K3Bi (P63/mmc): calculated and measured properties

Lattice constant a: calculated: LDA 5.982 Å | lab: 6.178 Å (Na3As type); 6.18 Å (Na3As type); 6.19 Å (hexagonal); 6.191 Å (Na3As type, low-temperature phase, below 673 K)
Density: calculated: LDA 3.298 g/cm³ | lab: 2.98 g/cm³
Volume: calculated: LDA 41.07 Å³/atom; PET-OMat-S (machine-learned potential) 46.91 Å³/atom | lab: 45.17 Å³/atom (diffraction)
Lattice constant c: calculated: LDA 10.6 Å | lab: 10.955 Å (Na3As type, low-temperature phase, below 673 K); 10.93 Å (Na3As type)